- CeRu2Si2 (space group I4/mmm), -1.5% biaxial strain in the (001) plane: r²SCAN average volume per atom 17 Å³/atom [experiment: unstrained CeRu2Si2 (I4/mmm): volume 17.15 Å³/atom (diffraction)]
- Pb5CdSe6 (space group C2/m): PBEsol average distance from the Se site to its 6 nearest neighbors 3.017 Å
- Ga<sub>2</sub>PAs (space group Cm, no. 8): PBEsol average volume per atom 21 Å³/atom
- Si<sub>2</sub>CGe (space group I-42d, no. 122), +1.5% biaxial strain in the (100) plane, other dimensions held: PBE0@PBE theoretical minimum direct band gap 1.712 eV
- TiNiSi2 (space group P4/mmm), +0.8% uniaxial strain along [001]: PBEsol average volume per atom 13 Å³/atom
- ilmenite NaBiO3 (space group R-3): MACE-MPA-0 (machine-learned potential) ΔH<sub>f</sub> -1.3 eV atom⁻¹
- Sn<sub>2</sub>S<sub>3</sub>Se, two-dimensional (2D) nanosheet: PBE (remark: doubtful) E<sub>vac</sub> − E<sub>CBM</sub> 5.2 eV
- W<sub>2</sub>S<sub>3</sub>Te (space group P3m1, no. 156): LDA theoretical minimum direct band gap 1.091 eV
- Cs<sub>3</sub>BrI<sub>2</sub> (space group I4/mmm, no. 139): SevenNet-l3i5 (machine-learned potential) average volume per atom 57 Å³/atom
- TiSnSe<sub>4</sub> (space group Imma, no. 74): PBEsol ΔH<sub>f</sub> -0.7 eV atom⁻¹
- GaAlAs<sub>2</sub> (space group P-4m2, no. 115), -1.5% biaxial strain in the (001) plane: PET-OMAD-S (machine-learned potential) E(ε) − E(0) 3.209 meV atom⁻¹, direction-averaged in-plane stress σ<sub>ip</sub> (positive for tension) -1.527 GPa
- Cd<sub>4</sub>TeSe<sub>2</sub>S (space group P-42m, no. 111): Stillinger-Weber (force field) average volume per atom 28 Å³/atom
- Co4GeSi3 (space group R3): LDA unit-cell edge length a 6.216 Å, c 7.659 Å, crystal density 7.631 g/cm^3, mean distance to the closest neighbouring atom 2.298 Å, distance from cobalt to the closest atom in its first coordination shell 2.288 Å, maximum first-shell Co–neighbour separation r<sub>max</sub> 2.740 Å
- alpha-Ga2O3 (space group R-3c), at 15 GPa: PBE theoretical bandgap 3.4 eV [experiment: Ga2O3 (α, corundum, R-3c) at ambient pressure: band gap 5.1 eV]
- LaMnSi2 (space group Cmcm), +3.6% biaxial strain in the (100) plane, other dimensions held: PBE (remark: doubtful) E(ε) − E(0) 32.32 meV atom⁻¹
- ScGaN<sub>2</sub> (space group P3m1, no. 156), +5.4% shear strain between [11-20] and [0001]: PBE hole effective mass (harmonic mean over directions) 0.991 mₑ
- InGaAlP<sub>3</sub> (space group P3m1, no. 156), P3m1 order with 17% unlike pairs: PBE theoretical bandgap 0.9 eV
- InAlN<sub>2</sub> (space group P3m1, no. 156), -0.75% biaxial strain in the (0001) plane: GW (G0W0@PBE) theoretical bandgap 2.0 eV [experiment: Al0.5In0.5N (alloy, wurtzite, P63mc): optical gap 2.56 eV (film, sputtered on sapphire, degenerate n-type 10^20-10^21 cm-3, Burstein-Moss shifted)]
- NaLiNb<sub>2</sub>O<sub>6</sub> (space group R3, no. 146), at 3 GPa: PBE theoretical minimum direct band gap 3.232 eV
- BaSrHf2O6 (space group P4/mmm): GLLB-SC (remark: doubtful) hole effective mass (harmonic mean over directions) 1.495 mₑ
- HfNiSi (space group F-43m, no. 216), at 16 GPa: PBE theoretical bandgap 0.8 eV
- Ta3C2Si (space group P63/mmc): r²SCAN ΔH<sub>f</sub> -0.6 eV atom⁻¹
- Ag3Cu3Sn2 (space group Pmm2), +2% biaxial strain in the (001) plane: LDA (remark: doubtful) E(ε) − E(0) 4.990 meV atom⁻¹
- Sc<sub>3</sub>AlN<sub>4</sub> (space group Cmmm, no. 65), +1% uniaxial strain along [001]: HSE06 theoretical bandgap 1.2 eV